We ran HSE06@PBE on the (010) surface of SnGeO4 (P21/c) (7.0 Å film) and found that its ionization energy is 9.3 eV.
When the Ti$_\text{Ga}$ defect in Li$_{3}$SrGaTe$_{4}$ (P-43m) (1/4 substitution) is calculated with DFT-PBEsol, the lattice constant a is 6.541 Å, the mean distance from the doped site to its 4 nearest neighbours is 2.647 Å and the change in volume per atom is 0.961 %.
When MgV$_{2}$O$_{6}$ (magnesium metavanadate) (C2/m) is calculated with DFT-PBEsol, the lattice constant a is 9.877 Å, the lattice constant b is 3.462 Å and the lattice constant c is 6.999 Å. As measured, it has a = 9.279, b = 3.502, c = 6.731 Å (powder, X-ray diffraction, on the paper's own axes).
We ran DFT (LDA) on Ti$_{5}$Al$_{2}$C$_{3}$ MAX phase and found that its density of states within about 0.4 eV of the Fermi level is 0.352 states/eV per atom.
We ran DFT-PBE on the (11-20) surface of InGaNAs (R3m) (5.6 Å film) and found that its electron affinity is 4.5 eV.
We ran DFT-r2SCAN on ordered Ge$_{0.5}$Sn$_{0.5}$Hf$_{2}$N$_{4}$ (Pm) (remark: doubtful) and found that its electron effective mass is 0.43 electron masses.
When NiAs2O4 (P42/mbc) is calculated with WC, the largest spin moment on one atom is 1.556 μB.
When the (100) face of ordered TiSi$_{0.5}$Ge$_{1.5}$ (C2) (8.7 Å thick film) is calculated with PW91 (remark: doubtful: it includes the strain energy of another functional's geometry), the surface energy is 1.3 J/m².